Simulation summary

We ran r²SCAN on La3PbVO8 (Cmcm) and found that its largest atomic spin magnetic moment is 0.000 μB.

When NiAs-type IrSn (P6_3/mmc) is calculated with PBEsol, the average volume per atom is 19.2 Å³/atom. When it is measured, the volume is 19.05 Å³/atom (diffraction).

When 2H-gallium monophosphide (+3.6% shear strain between [11-20] and [0001]) is calculated with HSE06@PBE, the theoretical minimum direct band gap is 1.976 eV. As measured, GaP (P63mc) has a band gap of 2.19 eV (nanostructure, film, 10 K, photoluminescence excitation).

When MoTiCr2N4 (P2/m) is calculated with PBEsol, the D_calc is 7.001 g/cc, the mean NN distance is 2.055 Å, the lattice parameter a is 4.985 Å, the unit-cell edge length b is 2.963 Å, the lattice parameter c is 5.188 Å and the β (conventional cell) is 109.9 °.

We ran LDA on ordered Hf0.4Zr0.6O2 (R-3m) and found that its average volume per atom is 10.5 Å³/atom.

When Ru7Co (Pmmm) (+1.6% biaxial strain in the (001) plane) is calculated with PBE, the lattice parameter a is 2.726 Å, the unit-cell edge length b is 3.828 Å, the lattice parameter c is 10.57 Å, the D_calc is 11.54 g/cc, the mean NN distance is 2.603 Å and the smallest first-neighbour distance of cobalt is 2.579 Å.

We ran PBE on rock-salt zirconium(III) nitride (Fm-3m) (-2.4% uniaxial strain along [001]) and found that its frequency of the lowest Γ-point optical mode (negative values denote imaginary frequencies) is 466.0 cm-1.

When ordered Mg0.5Hg0.5O (P3m1) is calculated with PET-OMat-S (machine-learned potential), the average volume per atom is 15.0 Å³/atom.

When TaWMo2N4 (P3m1) is calculated with PBE, the mean density of states in a window of roughly ±0.2 eV centred on E_F is 0.344 states/eV per atom.

We ran PBE on Ba2PbHfO6 (P4/mmm) and found that its D_calc is 8.081 g/cc, its mean NN distance is 2.283 Å, its lattice parameter a is 6.029 Å, its lattice parameter c is 4.276 Å and its average distance from the Hf site to its 5 nearest neighbors is 2.090 Å.

We ran r²SCAN on nickel (Im-3m) (at 5 GPa) and found that its mean density of states in a window of roughly ±0.2 eV centred on E_F is 1.633 states/eV per atom and its ⟨v_F⟩ is 3.263 10⁵ m/s.

We ran PET-MAD-S 1.6+D3(BJ) (machine-learned potential) on Y5AlP6 (P-6m2) and found that its polycrystalline shear modulus in the Voigt-Reuss-Hill approximation is 16.71 GPa, its polycrystalline Young's modulus (Hill) is 46.39 GPa, its elastic modulus C11 is 91.02 GPa, its elastic modulus C12 is 83.06 GPa, its elastic modulus C13 is 26.46 GPa and its elastic modulus C33 is 168.2 GPa.